Calculated properties

| Crystal | Space group | Case | Method | Remark | Volume [Å3/atom] | experimental value |
|---|---|---|---|---|---|---|
| TiRhPdGa | F-43m | - | OFR2 | - | 14.3 | - |
| Sr4PbS5 | I4/m | - | DFT-HSE06 | - | 27.4 | - |
| AgAlSe2 (silver aluminum diselenide) | P-4m2 | +1.5% biaxial strain in the (001) plane | r²SCAN+D3(BJ) | - | 24.5 | unstrained AgAlSe2 (I-42d): volume 23.83 Å³/atom (diffraction) |
| TiMnTe4 | C2/m | +0.8% biaxial strain in the (100) plane | rev-vdW-DF2 | - | 26.1 | - |
| CaTl2As2 | P63/mmc | - | optPBE-vdW | - | 30.0 | - |
| Hg2RhAl3 | R-3m | at 10 GPa | DFT-PBEsol | - | 15.9 | - |
| body-centered cubic argon | - | - | rVV10 | - | 34.5 | - |
| C18H14O2Se2 | P-1 | - | r²SCAN+D3(BJ) | - | 10.6 | - |
| TeSe3O | P1 | +1.5% uniaxial strain along [010] | PET-OMAD-S (machine-learned potential) | - | 24.3 | - |
| Ca8Sn3GeP8 | P1 | - | PET-OMat-S (machine-learned potential) | - | 26.0 | - |
| LaCoO3 (lanthanum cobaltate) | R-3c | +0.5% biaxial strain in the (0001) plane | MS2 | - | 11.0 | unstrained LaCoO3 (Pm-3m): volume 11.15 Å³/atom (diffraction) |
| PbMgSn3Se2Te3 | Amm2 | - | PET-OMat-S (machine-learned potential) | - | 30.6 | - |
| Sb2O2Se | Immm | - | DFT-r2SCAN | - | 20.7 | - |
| Ta2IrNi8 | C2/m | -0.75% biaxial strain in the (001) plane | PET-OMat-S (machine-learned potential) | - | 12.2 | - |
| Pb5HgSe6 | C2/m | - | GFN1-xTB (tight binding) | - | 25.5 | - |
| Ag2HfS2Se | C2/m | -1% uniaxial strain along [010] | DFT-PBEsol | - | 21.6 | - |
| Zr2TiBi | Cmcm | -1.5% uniaxial strain along [001] | DFT-PBEsol | - | 21.7 | - |
| Ge3Sn8C | P3m1 | - | GFN1-xTB (tight binding) | doubtful: it relaxed to a cell whose proportions differ from the given one's by over 8% | 27.2 | - |
| Cd8SeS3Te4 | Pm | at 3 GPa | DFT-HSE06 | - | 28.9 | - |
| TaNb2Mo13 | P4/mmm | - | DFT-HSE06 | - | 15.8 | - |
| VPtGa | P63/mmc | - | DFT (LDA) | not the ground state; doubtful | 13.8 | - |
| Ag2HgSnS2Se2 | P1 | P1 order with 50% unlike pairs | DFT-r2SCAN | - | 26.5 | - |
| Co3NiIn12 | Amm2 | at 1.5 GPa | PET-OMAD-S (machine-learned potential) | - | 19.8 | - |
| LiMnAu4Zn2 | P4/mmm | - | DFT-r2SCAN | not the ground state | 15.6 | - |
| hexagonal LiO | P63/mmc | started as P63/mmc | TM | - | 7.9 | volume 8.37 Å³/atom (diffraction) |
| ordered V3Al0.5Ga0.5 | P-4m2 | -1.5% biaxial strain in the (001) plane | PET-OMat-S (machine-learned potential) | - | 13.6 | - |
| ZrW2HfC4 | C2/m | - | DFT-PBEsol | - | 11.2 | - |
| SrIrRhO6 | P312 | - | MACE-MPA-0 (machine-learned potential) | - | 14.5 | - |
| V3Cr5 | P4/mmm | +2% biaxial strain in the (110) plane | SevenNet-0 (machine-learned potential) | - | 12.1 | - |
| MgGa2SnN4 | Fmm2 | - | DFT-r2SCAN | - | 12.6 | - |
| Pd2BiTe3 | P-3m1 | - | SG4 | - | 24.3 | - |
| MgZn4SSe4 | R3m | - | DFT-r2SCAN | - | 22.7 | - |